Computed values

| crystal | symmetry | system | observed | theory | remark | result |
|---|---|---|---|---|---|---|
| Fe3Ga2 | R-3m | Hg substituting for Ga, 1 in 14 | - | TM | doubtful: it includes the strain energy of another functional's geometry | ΔE_sub 1.74 eV |
| Ge4SeTe3 | Cm | neutral missing Te atom (site 2 of 2), 24-atom cell, from the pure elements | - | PBEsol | - | energy of formation 2.09 eV |
| In2Ni2Ca | C2/m | (010) slab, 11.9 Å film | - | r2SCAN | - | computed E_gap 0.00 eV |
| TaLaSr2O6 | P21/c | neutral missing Sr atom, 40-atom cell, from the pure elements | - | r2SCAN | doubtful: two programs disagree under PBEsol | energy of formation 8.28 eV |
| AlMnB | P2/m | - | - | HSE06 | - | computed E_gap 0.00 eV |
| Ni4NbP2 | P42/mnm | (001) slab, 7.0 Å film | - | HSE06 | - | N(E) within ~0.2 eV of E_F 0.402 states/eV per atom |
| Ti4CP2N | P-3m1 | Sb substituting for P, 1 in 8 | - | PBEsol | - | ΔE_sub 2.17 eV |
| Hf3Si2 | P4/mbm | Mo atom occupying a Si lattice site, 1 in 12 | - | mBEEF | - | N(E) within ~0.4 eV of E_F 0.659 states/eV per atom |
| Cu4As | I4/m | (100) slab, 8.7 Å film | - | r2SCAN | doubtful: it includes the strain energy of another functional's geometry | surface formation energy 1.09 J m⁻² |
| Pd4HfSc3 | R-3m | - | - | PBEsol | - | lowest optical-branch frequency at the BZ center (negative for an imaginary mode) 49.87 cm-1 |
| CdZn3S2Te2 | P3m1 | Sb substituting for Te (site 1 of 2), 1 in 8 | - | PBEsol | doubtful: the moment doesn't fit the electron count, so bands are partly filled on this k-mesh | net spin magnetic moment per cell 0.556 μB; highest spin magnetic moment among all atomic sites 0.106 μB |
| AgLiTl2Br2Cl2 | Pmm2 | - | - | HSE06 | - | a-axis lattice constant 4.316 Å; unit-cell parameter b 5.413 Å; cell length c 10.07 Å; calculated density 5.326 g/cc; average nearest-neighbor distance 2.743 Å; average distance between each Br atom and its closest neighbour 2.719 Å |
| AuV4C2S | P-6m2 | (11-20) slab, 7.5 Å film | - | r2SCAN+D3(BJ)-ATM | - | N(E) within ~0.2 eV of E_F 0.691 states/eV per atom |
| MoWSTe3 | P21/m | - | - | HSE06 | - | strong-absorption edge at α = 10 × 10⁴ cm⁻¹ 1.690 eV; power reflection coefficient at 589 nm 42.28 %; refractive index at 589 nm 4.520; imaginary part of the refractive index at 589 nm 0.924; refractive index at 193 nm 1.481; imaginary part of the refractive index at 193 nm 2.195 |
| ZnSe | P42/mnm | (001) slab, 12.0 Å film | ZnSe (phase not stated): ionisation energy = 6.82 eV (photothreshold) | PBEsol | - | ionization energy 5.72 eV |
| PtIrGe2 | P21/m | (001) slab, 12.4 Å film | - | BEEF-vdW | doubtful: it includes the strain energy of another functional's geometry | surface formation energy 1.41 J m⁻² |
| HgZn3S4 | R3m | neutral S vacancy (site 4 of 8), 48-atom cell, from the pure elements | - | HSE06 | - | energy of formation 4.05 eV |
| Au2Ta3 | I4/mmm | (001) slab, 22.8 Å film | - | LDA | doubtful: it includes the strain energy of another functional's geometry | surface formation energy 2.06 J m⁻² |
| Ga5InN6 | C2 | (100) slab, 14.6 Å film | - | HSE06 | - | computed E_gap 2.36 eV |
| Ga4BAs3Sb2 | R3m | neutral H at an interstitial site, 40-atom cell | - | r2SCAN | doubtful | net spin magnetic moment per cell 0.986 μB; highest spin magnetic moment among all atomic sites 0.170 μB |
| RhIr2La4 | C2/m | (110) slab, 12.2 Å film | - | HSE06 | - | N(E) within ~0.2 eV of E_F 0.570 states/eV per atom |
| Ga6PdPtBa2 | R-3m | - | - | optPBE-vdW | doubtful: it includes the strain energy of another functional's geometry | E_f -0.54 eV/atom |
| Al4CdAs4Se | R3m | - | - | N12-SX | - | conduction-band effective mass 0.34 m0 |
| RbUO3 | Pm-3m | - | volume = 16.15 Å³/atom (diffraction) | PBEsol | - | mean atomic volume 16.0 Å^3/atom |
| La2CrO6 | C2/c | (001) surface, 8.0 Å film | - | r2SCAN | - | surface formation energy 0.70 J m⁻² |
| NbTa3K4O12 | Im-3m | - | - | DD-RSH-CAM | - | computed widest DOS gap near the Fermi level E_F 4.305 eV; computed energy of the lowest unoccupied state relative to the highest occupied state 4.305 eV |
| Ga2IrTi5 | I4/mmm | neutral missing Ga atom, 32-atom cell | - | PBEsol | - | N(E) within ~0.4 eV of E_F 0.880 states/eV per atom |
| Zn2NiRh | Fm-3m | neutral missing Rh atom, 32-atom cell, from the pure elements | - | PET-OMat-S (machine-learned potential) | - | energy of formation 0.92 eV |
| Al2GaInP4 | Amm2 | Ti atom occupying an In lattice site, 1 in 4 | - | HSE06 | doubtful | computed widest DOS gap near the Fermi level E_F 1.533 eV |
| Ag2RbCl3 | - | thin film exposing the (010) face, about 8 Å thick (on the ordered crystal's own axes), with Cu for the outermost Ag | - | HSE06 | - | ionization energy 5.42 eV |
| Zr3Ba4O10 | I4/mmm | - | - | LDA | - | computed widest DOS gap near the Fermi level E_F 3.091 eV; computed energy of the lowest unoccupied state relative to the highest occupied state 3.091 eV |
| MnCuSrSe3 | Cmcm | neutral missing Se atom (3-fold site), 36-atom cell | - | r2SCAN | - | average outward breathing displacement of the defect's nearest neighbours 0.635 Å; largest displacement of a host atom 1.155 Å |